Simulation summary

crystal	space group	system	theory	remark	result	measured
PbRuTeO₆	P312	(112̄0) facet, thickness t = 7.9 Å	MACE-MPA-0 (machine-learned potential)	-	surface energy 0.51 J/m2	-
K₂ScInO₄	P2/m	S dopant on an O site (next to 2 In and 1 Sc), substituted fraction x = 1/16	DFT-HSE06	-	lattice constant a 5.739 Å; lattice constant b 3.286 Å; lattice constant c 6.530 Å; mean distance from the doped site to its 3 nearest neighbours 2.510 Å; change in volume per atom 4.184 %	-
ordered KTe₀.₅S₁.₅	P2₁/c	Se dopant on a Te site, substituted fraction x = 1/4	DFT-r2SCAN	-	lattice constant a 6.395 Å; lattice constant b 9.199 Å; lattice constant c 14.55 Å; mean distance from the doped site to its 3 nearest neighbours 2.198 Å; change in volume per atom -0.096 %	-
L10 NiFe	-	vanadium dopant on a Ni site, 12.5% V doping	DFT-r2SCAN	doubtful	lattice constant a 2.530 Å; lattice constant c 3.542 Å; mean distance from the doped site to its 12 nearest neighbours 2.550 Å; change in volume per atom 1.646 %	-
RbLiBr2	Immm	(100) surface, 10.7 Å film	PBEsol+D3(BJ)	-	electron affinity 1.99 eV	-
PdRhRu₁₂	P2/m	-	DFT-HSE06	-	computed band gap 0.00 eV	-
CsVS₂O₈	P3̄	neutral O vacancy (2-fold site), 36-atom simulation cell, with respect to the elemental phases	DFT-r2SCAN	doubtful: it includes the strain energy of another functional's geometry	formation energy 3.16 eV	-
YSc₄InN₆	P3̄m1	neutral Sc vacancy (site 2 of 2), 36-site supercell	r²SCAN+D3(BJ)-ATM	doubtful: the moment doesn't fit the electron count, so bands are partly filled on this k-mesh	net spin moment of the cell 2.034 μB; largest spin moment on one atom 0.350 μB	-
Sr₂Pt₂SbAs₃	Amm2	-	PET-OMat-S (machine-learned potential)	doubtful: the cell and its end members may not have kept one structure	energy of mixing from SrPtAs2 and SrPtSb2 in the Cmcm structure 18.68 meV/atom	-
AuAgS₄	P2/c	Se dopant on a S site (site 1 of 2), substituted fraction x = 1/16	r²SCANh	-	computed widest gap near the Fermi level 1.054 eV; computed gap between filled and empty levels 1.054 eV	-
La₈Zn	-	slab cut parallel to the (110) plane, ~8 Å slab cut parallel to {100} of the cubic parent structure, with Ce occupying the outermost La sites	DFT-PBEsol	-	magnetic moment 0.98 μB/atom	-
elpasolite Rb₂NaCuF₆	-	Cd dopant on a Cu site, substituted fraction x = 1/4	WC	doubtful: it includes the strain energy of another functional's geometry	substitution energy -0.17 eV	-
Mo6CuPt	Pm-3	-	DFT-PBEsol	-	shear modulus (Hill average) 111.0 GPa; Young's modulus (Hill average) 293.5 GPa; energy of mixing from Mo3Pt and Mo3Cu in the Pm-3n structure -9.569 meV/atom; Poisson's ratio (Hill average) 0.323; longitudinal speed of sound in a polycrystal 6.008 km/s; transverse speed of sound in a polycrystal 3.075 km/s	-
CsYHgSe3	Cmcm	(110) surface, 12.2 Å film	DFT-HSE06	-	computed smallest direct gap 2.909 eV	bulk CsYHgSe3 (Cmcm): band gap = 2.54 eV (single crystal, (001) face, single-crystal optical absorption)
SnSi₅C₆	R3	N dopant on a C site (site 2 of 4), substituted fraction x = 1/24	DFT (LDA)	doubtful: it includes the strain energy of another functional's geometry	substitution energy -0.39 eV	-
Cr23C6	Fm-3m	Al substituting for Cr (4-fold site), 1 in 23	DFT-HSE06	doubtful: it includes the strain energy of another functional's geometry	substitution energy -1.20 eV	-
L12 Ni3Ge	Pm-3m	Cd substituting for Ge, 1 in 8	DFT-r2SCAN	-	substitution energy 1.86 eV	-
Nb₂Te₃	C2/m	(010) facet, thickness t = 7.3 Å	DFT-r2SCAN	-	density of states within about 0.2 eV of the Fermi level 0.409 states/eV per atom	-
WPt₄Cu₃	I4/mmm	(100) facet, thickness t = 9.7 Å	DFT-HSE06	-	work function 5.06 eV	-
RhCo3	P63/mmc	(0001) surface, 8.1 Å film	DFT-PBEsol	-	mean distance to the nearest neighbour 2.429 Å; distance between the film's outermost nuclei 6.123 Å; shortest distance between two atoms 2.405 Å	-
NpSe₃	P2₁/m	-	HSEsol	-	largest spin moment on one atom 3.098 μB	-
La₅YSb₆	C2/m	-	DFT-r2SCAN	-	density of states within about 0.4 eV of the Fermi level 0.126 states/eV per atom	-
Cr₂InCl₆	P3̄1m	-	DFT (LDA)	doubtful: it includes the strain energy of another functional's geometry	formation energy -1.11 eV/atom	-
ZrTi3B2	Cm	-	mBEEF	-	volume 13.8 Å³/atom	-
Sc₅Ru₄In	P4/mmm	(110) facet, thickness t = 4.5 Å	DFT-HSE06	doubtful	density of states within about 0.2 eV of the Fermi level 0.544 states/eV per atom	-
K₄ThO₄	C2/m	(010) facet, thickness t = 3.7 Å	HSEsol+SOC	-	electron affinity 1.06 eV	-
Co₄PdSe₈	I4̄m2	-	DFT-PBEsol	-	density of states within about 0.4 eV of the Fermi level 0.553 states/eV per atom	-
BaCaBi	P4/nmm	-	DFT (LDA)	-	volume 36.1 Å³/atom	-
PtPdIn	C2/m	(010) surface, 6.2 Å film	DFT-r2SCAN	-	mean distance to the nearest neighbour 2.737 Å; distance between the film's outermost nuclei 4.338 Å; shortest distance between two atoms 2.725 Å	-
Zr₂VFe₃	P6₃/mmc	Sn dopant on a vanadium site, substituted fraction x = 1/6	DFT-PBEsol	-	lattice constant a 5.018 Å; lattice constant c 7.881 Å; mean distance from the doped site to its 6 nearest neighbours 2.588 Å; change in volume per atom 1.779 %	-
Sr2RhPd3In4	C222	Hg substituting for In (site 2 of 3), 1 in 12	DFT-r2SCAN	-	substitution energy 0.52 eV	-
Rh2Cu2Zn3	R-3m	(0001) surface, 6.0 Å film	r²SCAN+SOC	-	work function 4.55 eV	-